Computed values

orthorhombic WMoIrCoCu₄ (Amm2) (-1% (001) biaxial strain) was studied in r2SCAN, where its electronic density of states near the Fermi level (within about 0.2 eV) equals 0.904 states/eV per atom, its E_strained − E_unstrained equals 2.552 meV/atom and its avg. in-plane stress (+ = tension) equals -2.886 GPa.

Within vdW-DF-cx, AuBr (P42/ncm) (-4.5% uniaxial strain along [100]) is found to have a V/N of 27.4 A^3/atom. In the lab, unstrained AuBr (P42/ncm) shows a volume of 28.02 Å³/atom (diffraction).

wurtzite MgTe (+2.4% (112̄0) biaxial strain) was studied in GW (G0W0 from PBE), where its calculated minimum direct band gap equals 3.257 eV. Measurements on unstrained MgTe (β, wurtzite, P63mc) find a band gap of 3.49 eV (direct).

TiMoSe4 (Imma) was studied in PBEsol, where its formation enthalpy equals -0.74 eV per atom.

Within PBE, monoclinic Ag₆STeCl₂ (C2) is found to have a calculated minimum direct band gap of 0.498 eV.

Within r2SCAN, IrZn (P63/mmc) (on the lattice of IrSn) (remark: doubtful) is found to have an electronic density of states near the Fermi level (within about 0.2 eV) of 1.280 states/eV per atom and a mean Fermi velocity ⟨vF⟩ of 3.323 10⁵ m/s.

Within PBEsol, trigonal SiSn (P3̄m1) (remark: without LO-TO splitting) is found to have a highest phonon wavenumber at q = 0 (without LO–TO splitting) of 388 cm^-1.

In5Al2PAs6 (Imm2) was studied in PBE0, where its calculated minimum direct band gap equals 1.527 eV.

tetragonal ZrNbCN (P4/mmm) ((001) biaxial strain, ε∥ = +3.6%, ε⊥ = 0) was studied in PET-OMat-S (machine-learned potential) (remark: without LO-TO splitting), where its highest phonon wavenumber at q = 0 (without LO–TO splitting) equals 554 cm^-1.

Within PBE0@PBE, a 2D form of MoSSe (biaxially strained in plane by -1%) (remark: doubtful) is found to have an electron affinity of 2.86 eV.

sulvanite Cu₃NbS₄ (P4̄3m) (+1% [001] uniaxial strain) was studied in PBEsol, where its lowest Γ-point phonon frequency excluding acoustic modes (imaginary reported as negative) equals 89.83 cm^-1.

Within PBEsol, tetragonal potassium tantalum vanadium oxide K₂TaVO₆ (P4/mmm) (P = 4 GPa) is found to have an a of 3.887 Å, a cell length c of 7.697 Å, a density of 5.800 g cm⁻³, a mean nearest-neighbour distance of 2.062 Å and an average distance from the V site to its 6 nearest neighbors of 1.913 Å.

Within PET-OMat-S (machine-learned potential), monoclinic lithium silver vanadium oxide LiAgV₂O₄ (P2/m) is found to have a lowest Γ-point phonon frequency excluding acoustic modes (imaginary reported as negative) of 88.47 cm^-1.

trigonal Au-Cu-Sn compound Au₅CuSn₆ (P3̄m1) ((0001) biaxial strain, ε∥ = +1.6%, ε⊥ = 0) was studied in r2SCAN, where its mean nearest-neighbour distance equals 2.783 Å, its shortest Au–neighbor distance in the first coordination shell equals 2.583 Å and its distance from Au to its farthest first-shell neighbor equals 2.912 Å.

W2S3Se (P-3m1) (-1.2% biaxial strain in the (0001) plane) was studied in PBE+D3(BJ), where its V/N equals 17.7 A^3/atom.

trigonal tantalum niobium molybdenum carbide TaNbMo₂C₂ (P3m1) (P3m1 ordering, 10% unlike pairs) was studied in AM05, where its calculated band gap equals 0.00 eV.

Within r2SCAN, tiemannite (HgSe) is found to have an a of 6.184 Å, a density of 7.854 g cm⁻³, a mean nearest-neighbour distance of 2.678 Å, a shortest Hg–neighbor distance in the first coordination shell of 2.678 Å and a distance from Hg to its farthest first-shell neighbor of 2.678 Å. Measurements on it find a = 6.07 Å (zinc blende, 300 K) and a density of 8.25 g/cm³ (sphalerite).

cubic iron cobalt germanide FeCo₂Ge (Fm3̄m) (in the unit cell of FeCo₂In) was studied in PBEsol, where its mean nearest-neighbour distance equals 2.550 Å and its average distance from the Ge site to its 8 nearest neighbors equals 2.550 Å.

tetragonal scandium indium nitride Sc₄InN₅ (I4/m) (+1% (001) biaxial strain) was studied in PBEsol, where its V/N equals 11.6 A^3/atom.

Within PBE, CoNi3Si4 (R3) is found to have a V/N of 11.3 A^3/atom.

Within RPBE, the titanium nitride TiN (-2% (110) biaxial strain) is found to have an electronic density of states near the Fermi level (within about 0.2 eV) of 0.424 states/eV per atom, a mean Fermi velocity ⟨vF⟩ of 6.957 10⁵ m/s, an E_strained − E_unstrained of 13.90 meV/atom and an avg. in-plane stress (+ = tension) of -11.77 GPa.

Hg5Te3S2 (I4/mmm) was studied in PBEsol, where its density equals 9.708 g cm⁻³, its mean nearest-neighbour distance equals 2.800 Å, its a equals 4.128 Å, its cell length c equals 29.11 Å and its d_avg (Hg site to first-shell neighbours) equals 2.878 Å.

Within PBE, Na3SrYSe4 (P-43m) is found to have a lowest Γ-point phonon frequency excluding acoustic modes (imaginary reported as negative) of 46.78 cm^-1.

monoclinic Al₃B₅Sb₈ (Pm) was studied in LDA, where its electronic density of states near the Fermi level (within about 0.4 eV) equals 0.233 states/eV per atom.